How well do first-principles methods describe C18H22N2O6 (C2)?

Volume
- calculated, r2SCAN+rVV10: 9.01 Å³/atom
- lab: 9.40 Å³/atom (120 K, diffraction)